DFT results

MnCo7 (P-6m2); PBEsol (remark: doubtful); bulk modulus K: 227 GPa
OsO2F4 (P6_1), biaxially strained by +0.5% in the (0001) plane; PET-OMAD-S+D3(BJ) (machine-learned potential) (remark: without LO-TO splitting); ω_max(Γ): 1007 1/cm
KLuO2 (P63/mmc), at 10 GPa; PBEsol; bulk modulus K: 136 GPa
C20H16Br2 (P-1); r²SCAN+rVV10; cell volume per atom: 10.1 Å³/atom; vs experimental value: volume 10.60 Å³/atom (133 K, diffraction)
GaAlSe2 (P-6m2); PET-OMAD-S+D3(BJ) (machine-learned potential) (remark: without LO-TO splitting); ω_max(Γ): 456 1/cm
Y2Mn3CoGa4 (P-4m2), in the Y2Mn3CoSi4 lattice; r2SCAN; mean nearest-neighbor separation: 2.501 Å; mean distance between the gallium site and the 5 closest atoms: 2.387 Å
RhPt2AlGa (Cmmm), +2.4% biaxial strain in (100), no Poisson relaxation; MACE-MPA-0 (machine-learned potential); strain-induced change in total energy: 18.72 meV atom⁻¹; mean biaxial stress (tension positive): 7.848 GPa
C13H9NSe (P212121), at 2 GPa; r²SCAN+D3(BJ); cell volume per atom: 9.3 Å³/atom; vs experimental value: C13H9NSe (P212121) at ambient pressure: volume 10.91 Å³/atom (163 K, diffraction)
VBBiO (P4/nmm); MS2; computed bandgap: 0.00 eV
NaTaI6 (C2/m), +2% biaxial strain in the (010) plane; r²SCAN+D3(BJ); computed lowest direct band-gap energy E_dir: 1.218 eV
CuInSe2 (R-3m); HSE06; cell volume per atom: 20.4 Å³/atom; vs experimental value: CuInSe2 (I-42d): volume 24.24 Å³/atom (diffraction)
HfZr2C2 (P3m1); PBEsol; cell volume per atom: 15.2 Å³/atom
HfZrSnSe6 (R-3), R-3 order with 100% unlike pairs; MACE-MPA-0 (machine-learned potential) (remark: doubtful: it includes the strain energy of another functional's geometry); ΔHf: -0.95 eV atom⁻¹
LiBiO3 (R3c); PBEsol; mass per unit volume: 7.532 g/cc; mean nearest-neighbor separation: 2.027 Å; lattice parameter a: 5.323 Å; lattice parameter c: 14.23 Å; mean distance between the bismuth site and the 6 closest atoms: 2.126 Å
Al3S4 (P-43m); r²SCAN+D4; DOS near EF (about ±0.2 eV): 0.293 states/eV per atom; relative energy E_rel (reference: C2/m structure): 24.91 meV atom⁻¹
rutile VO2 (P4_2/mnm); MN15-L; DOS near EF (about ±0.2 eV): 0.418 states/eV per atom; near-EF spin polarization: 100 %; maximum local spin moment: 1.256 μB